## SrMnGa (#129)
DFT (PBEsol) results
volume: 23 Å^3/atom

## TiMo2Si3C6 (#156)
DFT (PBEsol) results
volume: 11 Å^3/atom

## Co4NiPt4Cu (#8), P = 1.5 GPa
DFT (PBEsol) results
volume: 13 Å^3/atom

## CaY3Al8 (#160), (0001) biaxial strain, ε = -3%
r2SCAN meta-GGA results
volume: 20 Å^3/atom

## ZnRhSi2 (#59)
HSEsol results
volume: 14 Å^3/atom

## Sn3GeO8 (Immm), -2.4% biaxial strain in the (001) plane
rigid-ion Morse (force field) results
volume: 11 Å^3/atom

## ordered Mg0.25Cd0.75S0.5Se0.5 (#160), (0001) biaxial strain, ε = +1%
PET-MAD-S 1.6 (machine-learned potential) results
volume: 21 Å^3/atom

## NiAl2Se4 (#12)
SevenNet-l3i5 (machine-learned potential) results
remark: not the ground state
volume: 19 Å^3/atom

## PtPd4Cu3 (Pmmm)
PET-OMAD-S (machine-learned potential) results
volume: 13 Å^3/atom

## silver metaphosphate (#148)
DFT-LDA results
volume: 10 Å^3/atom
observed: AgPO3 (P21/c): volume = 13.24 Å³/atom (293 K, diffraction)

## In5GaAs4Sb2 (#25)
DFT (PBEsol) results
volume: 29 Å^3/atom

## Sc3O (#182), (0001) biaxial strain, ε = +1%
r2SCAN meta-GGA results
volume: 18 Å^3/atom